1. RhCo (P-6m2): DFT-LDA net moment 1.04 μB per atom
2. LaYNb2O8 (C2), neutral La interstitial, 24-atom cell, from the pure elements: SevenNet-0 (machine-learned potential) defect formation energy 2.89 eV
3. cubic AuW3 (Fm-3m, #225): GGA-PBEsol (remark: doubtful: the cell and its end members may not have kept one structure) energy of mixing from W and Au in the Im-3m structure 546.3 meV/atom
4. hexagonal PbTaSe2 (P-6m2, #187): optB88-vdW (remark: doubtful) density of states within about 0.4 eV of the Fermi level 0.398 states/eV per atom
5. orthorhombic NbW (Cmmm, #65): GGA-PBE volume 16.9 Å³ per atom
6. monoclinic AlWN2 (Cm, #8): PET-OMat-S (machine-learned potential) energy of formation -0.57 eV per atom
7. rock-salt NaCl: TPSS shear modulus (Hill average) 13.75 GPa, Young's modulus (Hill average) 33.94 GPa, elastic constant C11 44.33 GPa, elastic constant C12 9.73 GPa, elastic constant C44 11.79 GPa, Poisson's ratio (Hill average) 0.234 [experiment: shear modulus 14.76 GPa (rock salt, 300 K, Hill average from single-crystal constants, ultrasonic pulse), Young's modulus 40.1 GPa, C11 49 GPa (rock-salt, 298 K), C12 12.9 GPa (cubic, 298 K), C44 13.31 GPa (4.2 K), Poisson's ratio 0.25 (298 K)]
8. CoB (Pnma), (100) surface, 10.2 Å film: rVV10 (remark: doubtful: it includes the strain energy of another functional's geometry) surface energy 3.23 J/m²
9. rhombohedral GaInNAs (R3m, #160): GGA-PBE lattice constant a 3.716 Å, lattice constant c 19.85 Å, density 5.738 g/cm³, mean distance to the nearest neighbour 2.276 Å, shortest distance between two atoms 2.184 Å
10. Ti2CN (Cmmm): r²SCAN density of states within about 0.4 eV of the Fermi level 0.307 states/eV per atom
11. Ge2SbGaTe4Se (P3m1), Si substituting for Sb, 1 in 4: rVV10 lattice constant a 4.196 Å, lattice constant c 16.85 Å, mean distance from the doped site to its 6 nearest neighbours 3.020 Å, change in volume per atom -1.119 %
12. monoclinic SnVS4 (C2/m, #12), atomically thin sheet, 1 layer: r2SCAN+D3(BJ) energy of formation -0.67 eV per atom
13. trigonal SiC (P3m1, #156), nitrogen substitutional on carbon (NC) (site 4 of 5), 1 in 20: SevenNet-0 (machine-learned potential) substitution energy -1.51 eV
14. wurtzite InSb, (11-20) slab, 4.7 Å film: GGA-PBEsol ionization potential 5.05 eV [experiment: InSb (F-43m): ionisation energy 4.77 eV]
15. orthorhombic NaGeNO (Pca21, #29), (100) slab, 11.2 Å film: GGA-PBEsol ionization potential 5.58 eV
16. ZnTe (P6422), Bi substituting for Te, 8.33% Bi: GGA-PBEsol lattice constant a 4.285 Å, lattice constant c 9.562 Å, mean distance from the doped site to its 4 nearest neighbours 2.673 Å, change in volume per atom 0.507 %